Calculated properties

Scandium-site hafnium in delafossite CuScO$_{2}$ in R$\bar{3}$m, #166 (substitution level 1/13) was studied in HSE06, where its calculated widest band gap in the vicinity of the Fermi level equals 3.557 eV and its calculated HOMO-LUMO energy gap ΔE$_{HL}$ equals 0.000 eV. As measured, undoped CuScO2 (3-layer polytype, R-3m) has an optical gap of 3.88 eV (powder, UV-vis absorption spectra).